Computed values

## orthorhombic MgRuIn (Amm2)
r2SCAN+D3(BJ)-ATM results
volume: 16.8 Å³ per atom

## B2 NiHf (Pm-3m)
MACE-MPA-0 (machine-learned potential) results
volume: 16.2 Å³ per atom

## tetragonal YTi2Al4 (I4/mmm)
DFT (PBEsol) results
volume: 18.0 Å³ per atom

## ZrNbVN3 (Imm2)
DFT (PBEsol) results
volume: 10.3 Å³ per atom

## orthorhombic Ba2GaSb2 (Cmc21)
PET-MAD-S 1.6 (machine-learned potential) results
volume: 37.7 Å³ per atom

## monoclinic AuNi3Sn3 (Cm)
r2SCAN meta-GGA results
volume: 17.2 Å³ per atom

## rhombohedral CdSrPBr (R3m)
r2SCAN meta-GGA results
volume: 29.1 Å³ per atom

## cubic KYHfTiO6 (F-43m), under an applied pressure of 8 GPa
HSE06 hybrid DFT results
volume: 12.0 Å³ per atom

## hexagonal Ru9Pt (P-6m2), under an applied pressure of 10 GPa
DFT (PBEsol) results
volume: 13.1 Å³ per atom

## tetragonal K3Tl2Br5 (I4/mmm)
r2SCAN meta-GGA results
volume: 36.6 Å³ per atom

## cubic WRh3 (Pm-3m)
rev-vdW-DF2 results
volume: 14.1 Å³ per atom
experimental value: WRh3 (P63/mmc): volume 14.00 Å³/atom (diffraction)

## B2 ZnO
WC results
volume: 9.3 Å³ per atom
experimental value: ZnO (P63mc): volume 11.90 Å³/atom (293 K, diffraction)

## trigonal ordered In0.25Al0.75P (P3m1)
r2SCAN+rVV10 results
volume: 21.6 Å³ per atom

## CsZnCdBO3Cl2 (R3)
HSE06 hybrid DFT results
volume: 25.3 Å³ per atom

## monoclinic Mo2HfPtSe8 (P2/m), under an applied pressure of 2 GPa
rev-vdW-DF2 results
volume: 20.9 Å³ per atom

## trigonal W2VS4Se2 (P3m1), antiferromagnetic order between adjacent (10-10) planes
rev-vdW-DF2 results
volume: 19.1 Å³ per atom

## kyanite (Al2SiO5) (P-1), +3% uniaxial strain along [010]
r2SCAN meta-GGA results
volume: 9.3 Å³ per atom
experimental value: unstrained Al2SiO5 (P-1): volume 9.19 Å³/atom (diffraction)

## orthorhombic Pd3S (Cmcm), (010)-plane biaxial strain: -1%
MACE-MPA-0 (machine-learned potential) results
volume: 15.8 Å³ per atom

## UNiGa5 (P4/mmm)
PET-OMat-S (machine-learned potential) results
remark: not the ground state
volume: 17.5 Å³ per atom
experimental value: volume 17.32 Å³/atom (diffraction)

## Lu3YO6 (R-3)
SevenNet-0 (machine-learned potential) results
volume: 14.4 Å³ per atom

## monoclinic La2Ru2CPb2 (C2/m), under an applied pressure of 2 GPa
PET-OMat-S (machine-learned potential) results
volume: 22.6 Å³ per atom

## monoclinic C5H13Cl3N2Zn (P21), under an applied pressure of 4 GPa
r2SCAN+D3(BJ) results
volume: 9.1 Å³ per atom
experimental value: C5H13Cl3N2Zn (P21) at ambient pressure: volume 11.21 Å³/atom (293 K, diffraction)

## monoclinic Mo3TaSe4Te4 (Pm)
r2SCAN+rVV10 results
volume: 23.8 Å³ per atom

## trigonal ordered Ba1.5Sr0.5GeO3 (P-3m1), (10-10)-plane biaxial strain: +1%
r2SCAN meta-GGA results
volume: 18.8 Å³ per atom

## rhombohedral In3Al4P4As3 (R3m)
DFT (PBEsol) results
volume: 23.6 Å³ per atom

## La4Ni3O8 (I4/mmm)
r2SCAN meta-GGA results
volume: 13.5 Å³ per atom
experimental value: volume 13.72 Å³/atom (diffraction)

## hexagonal KBaSb (P-62m)
PET-OMat-S (machine-learned potential) results
volume: 41.8 Å³ per atom

## SiP (R-3m)
rev-vdW-DF2 results
volume: 20.3 Å³ per atom
experimental value: SiP (Cmc21): volume 20.64 Å³/atom (293 K, diffraction)

## rhombohedral BiScO3 (R3m)
r2SCAN meta-GGA results
volume: 14.7 Å³ per atom
experimental value: BiScO3 (C2): volume 13.73 Å³/atom (diffraction)

## orthorhombic Ba3ZrTi2O9 (Pmm2), (010)-plane biaxial strain: +1%
rigid-ion Morse (force field) results
remark: doubtful
volume: 13.7 Å³ per atom

## orthorhombic CuGaO2 (Pna21), under uniaxial strain of -1.6% in the [001] direction
r2SCAN meta-GGA results
volume: 11.8 Å³ per atom
experimental value: unstrained CuGaO2 (Pna21): volume 11.90 Å³/atom (293 K, diffraction)

## Rh5Ni (P-3m1)
HSE06 hybrid DFT results
volume: 13.3 Å³ per atom